DFT results

When a sheet of W2Se3S (Cm) (1 layer) is calculated with MACE-MPA-0+D3(BJ) (machine-learned potential), the formation energy per atom is -0.6 eV per atom.
We ran DFT-PBE on ScVGe2 (Pmn21) and found that its formation energy per atom is -0.4 eV per atom.
When BaSrZrSnO₆ (#131) is calculated with MACE-MPA-0 (machine-learned potential), the formation energy per atom is -2.9 eV per atom.
When rhombohedral K₂Sn₂O₃ is calculated with MACE-MPA-0+D3(BJ) (machine-learned potential), the formation energy per atom is -1.6 eV per atom.
When 3R-NbSe₂ (#160) is calculated with DFT (LDA), the formation energy per atom is -0.9 eV per atom.
When InAl2P2As (P3m1) is calculated with DFT-PBE (remark: doubtful: it includes the strain energy of another functional's geometry), the formation energy per atom is -0.4 eV per atom.
We ran DFT-PBEsol on Zr₃Al (#221) and found that its formation energy per atom is -0.3 eV per atom.
We ran MACE-MPA-0 (machine-learned potential) on HfSeTe (#156) (remark: doubtful: it includes the strain energy of another functional's geometry) and found that its formation energy per atom is -1.1 eV per atom.
When HfZr4TaNbN7 (Cm) is calculated with TPSS (remark: doubtful: it includes the strain energy of another functional's geometry), the formation energy per atom is -1.6 eV per atom.
We ran PET-OMAD-S (machine-learned potential) on CsPbI2Cl (P4/mmm) and found that its formation energy per atom is -1.3 eV per atom.
We ran DFT-PBE on AlIn₂GaN₂As₂ (#3) and found that its formation energy per atom is -0.1 eV per atom.
We ran DFT-PBEsol on CuAg₃O₂ (#166) and found that its formation energy per atom is -0.2 eV per atom.
When MoN (#194) is calculated with DFT-r2SCAN, the formation energy per atom is -0.5 eV per atom. As measured, MoN (phase not stated) has a formation enthalpy of -17 kcal/mol.
When ZrTi5N6 (C2/m) is calculated with vdW-DF-C09 (remark: doubtful: it includes the strain energy of another functional's geometry), the formation energy per atom is -2.2 eV per atom.
We ran DFT-r2SCAN on orthorhombic FeTe₂ (remark: doubtful: it includes the strain energy of another functional's geometry) and found that its formation energy per atom is -0.1 eV per atom. In the lab, it shows a formation enthalpy of -17.2 kcal/mol (298 K).
When β-CdIn₂Se₄ (#82) is calculated with MACE-MPA-0+D3(BJ) (machine-learned potential), the formation energy per atom is -0.6 eV per atom.
We ran PET-OMAD-S (machine-learned potential) on Ru₃Pd (#221) and found that its formation energy per atom is 0.3 eV per atom.
We ran DFT-r2SCAN on PtAuSn₈ (#21) and found that its formation energy per atom is -0.1 eV per atom.
We ran TPSS on alpha-CsCl (Pm-3m) (remark: doubtful: it includes the strain energy of another functional's geometry) and found that its formation energy per atom is -2.0 eV per atom. When it is measured, the formation enthalpy is -443.04 kJ/mol (298 K).
We ran DFT-PBE on YNi₅ (#191) (remark: doubtful: it includes the strain energy of another functional's geometry) and found that its formation energy per atom is -0.3 eV per atom. As measured, YNi5 (P6/mmm) has a formation enthalpy of -204.6 kJ/mol (298 K, experimental value quoted from Pasturel et al.).
When Ti₃VO₈ (#8) is calculated with DFT-PBE, the formation energy per atom is -2.9 eV per atom.
When Sn₂SiGe₃ (#36) is calculated with DFT-PBE, the formation energy per atom is 0.1 eV per atom.
We ran DFT-PBEsol on SrZn2Sb2 (P-3m1) and found that its formation energy per atom is -0.5 eV per atom.
When YSc₂InN₄ (#119) is calculated with PET-OMAD-S (machine-learned potential), the formation energy per atom is -1.4 eV per atom.